DFT results

compound	symmetry	system	theory	remark	result	experiment
Na2O2	P-62m	-	DFT-r2SCAN	-	volume 12.1 Å³ per atom	volume 12.40 Å³/atom (diffraction)
ordered PtSn₀.₅Si₀.₅	P2₁/c	-	DFT-r2SCAN	-	volume 17.5 Å³ per atom	-
Li₃TlF₆	R3	-	DFT-r2SCAN	-	energy of formation -2.69 eV per atom	-
Ge₅Sb₂Te₅	Cm	-	r2SCAN+D4	-	volume 28.4 Å³ per atom	-
AgCuS	Cmcm	-	r2SCAN+rVV10	-	density 6.35 g/cm³; energy above competing phases 30 meV/atom; cohesive energy 3.62 eV/atom	density 6.33 g/cm³ (stromeyerite, calculated from X-ray cell)
MgFe₆Ge₆	P6/mmm	-	DFT-r2SCAN	-	energy of formation -0.06 eV per atom	-
Bi4BrCl3	Cm	-	r2SCAN+rVV10	-	energy of formation -0.72 eV per atom	-
Hf2Re3Ir	P63/mmc	-	PBEsol, harmonic	-	lowest optical phonon at Γ (negative if imaginary) by PBEsol 74 cm⁻¹; highest phonon at Γ without the LO shift by PBEsol 253 cm⁻¹; lowest phonon among the waves that double the cell (negative if imaginary) by PBEsol 39 cm⁻¹; most imaginary phonon (negative, or 0 if there is none) by PBEsol 0 cm⁻¹; top of the phonon spectrum by PBEsol 253 cm⁻¹; mean phonon frequency by PBEsol 132 cm⁻¹	-
KAuI3	P21/c	-	r2SCAN+rVV10	-	density 5.42 g/cm³; energy above competing phases -11 meV/atom; cohesive energy 2.55 eV/atom	-
LiFe₂O₂(BO₃)	P2/m	-	r2SCAN+U	-	volume 9.4 Å³ per atom	-
Gd₆BSb₂	P-62m	-	DFT-PBE	-	largest atomic moment 7.35 μB; magnetisation 2.27 T; size of the spin polarisation at Fermi level 46 %; lead of parallel spins over the best other order 37 meV per magnetic atom	-
LiAgBaF₆	I-4	-	r2SCAN+rVV10	-	energy of formation -2.60 eV per atom	-
rock salt SnSe	-	-	DFT-HSE06	-	energy of formation -0.40 eV per atom	SnSe (SOL-B): formation enthalpy -22.6 kcal/mol (298 K)
K3TaSe4	I-43m	-	r2SCAN+rVV10	-	density 4.07 g/cm³; energy above competing phases 12 meV/atom; cohesive energy 4.04 eV/atom	-
MnThI₆	R-3	-	r2SCAN+U+rVV10	-	density 5.46 g/cm³; energy above competing phases 62 meV/atom	-
Ra₉Pr₄W₁₁O₄₈	P-4	-	DFT-r2SCAN	-	volume 16.9 Å³ per atom	-
Fe2GeO4	Fd-3m	double counting: following, kelvin: 600	PBEsol+DMFT at 600 K	-	magnetic ions' share of the states at the poorer edge of the gap by DMFT, taken as 0 if there is no gap or a wide band sets it 0.0 %	-
Li2BaCl4	I-42m	compare: mixture	RPBE	-	volume in RPBE 29.00 Å³ per atom; formation energy in RPBE -1.988 eV per atom	-
LaScSbF	I4/mmm	-	r2SCAN+rVV10	the magnetic order is undecided	largest atomic moment 0.45 μB; magnetisation 0.08 T; size of the spin polarisation at Fermi level 49 %; lead of parallel spins over the best other order 0.2 meV per magnetic atom	-
Ba₃CrO₅	P4/mbm	-	r2SCAN+U	-	volume 16.2 Å³ per atom	-
U₃O₆F	C2/m	-	DFT-r2SCAN	-	largest atomic moment 1.63 μB; magnetisation 0.00 T	-
AgAuS	C2/m	-	r2SCAN+rVV10	-	shear modulus 11 GPa; Young's modulus 30 GPa	-
Ni5Nb2O10	Cmmm	-	a study of an altermagnet's splitting in HSE06 (with r2SCAN+U's k-mesh correction)	from a coarse k-mesh	mean altermagnetic splitting in HSE06 0.017 eV	-
SrCO₃	P4₁2₁2	-	DFT-r2SCAN	-	energy of formation -2.40 eV per atom	SrCO3 (amorphous): formation enthalpy -281.17 kcal/mol